Calculations on In₂Pt₂Sc (Pmmn) with r²SCAN+rVV10 yield a mean atomic volume of 19.9 Å³/atom.
In experiments on In2O3 (R-3c), the density is 7.31 g/cm³ (rhombohedral, calculated from the unit cell). In experiments on In2O3 (Ia-3), the cohesive energy is 4.49 eV per atom. With r²SCAN+rVV10, we obtain for rh-In₂O₃ a density of 7.29 g/cm³, an energy relative to competing phases of 16 meV per atom and an E_coh of 4.66 eV per atom.
With r²SCAN, we obtain for HfZr9In2 (Amm2) a magnetic moment of 0.00 μB/atom.
With r²SCAN+rVV10, we obtain for IrCoSb₄C₆O₆F₂₆ (P1) a density of 3.57 g/cm³, an energy relative to competing phases of 151 meV per atom and an E_coh of 4.40 eV per atom.
Calculations on the (1 1 1) facet of InIr₇ (Fm3̄m) with r²SCAN yield a surface formation energy of 2.00 J m⁻².
Experiment gives Pd2Ge (Fe2P type, P-62m) a density of 10.69 g/cm³ (X-ray density). Calculations on hexagonal Pd₂Ge (ISPIN = 1) with r²SCAN yield a density of 10.50 g/cm³, an E_coh of 4.55 eV per atom and a D(EF) of 0.21 per eV per atom.
In experiments on RuZr (Pm-3m), the volume is 17.21 Å³/atom (diffraction). Calculations on CsCl-type RuZr with r²SCAN yield a mean atomic volume of 17.3 Å³/atom.
With r²SCAN+rVV10, we obtain for V₇PdCu₁₆Cs₈Se₃₂ (P1) a formation energy per atom of -0.78 eV per atom.
Calculations on the (3 1 1) facet of Nb₅Sr₄O₁₅ (C2/m) with r²SCAN yield a surface formation energy of 1.33 J m⁻².
Calculations on ZnSe with the study of doping limits (r²SCAN+rVV10, against HSE06's band edges) yield a p-type Fermi-level pinning energy above the valence-band maximum of -0.51 eV and an n-type Fermi-level limit below EC of -0.04 eV.
Calculations on In₄Er₃Li (Im3̄m) with r²SCAN+rVV10 yield an incompressibility of 62 GPa.
Calculations on SnCuPt₂ (I4/mmm) with r²SCAN yield a density of 15.33 g/cm³, an energy relative to competing phases of 43 meV per atom, an E_coh of 4.99 eV per atom and a D(EF) of 0.25 per eV per atom.
Calculations on monoclinic MoY₂O₆ with HSE06 yield a computed band gap of 3.65 eV.
With r²SCAN, we obtain for the (001) surface of Mn4FeGe (Cmmm) a surface formation energy of 1.59 J m⁻².
Calculations on the (1 0 3) facet of MgAs₄ (P4₁2₁2) with r²SCAN+rVV10 yield an ionization energy of 5.08 eV.
With r²SCAN, we obtain for the (0 0 1) facet of RhMgSi (Pnma) a surface formation energy of 1.39 J m⁻².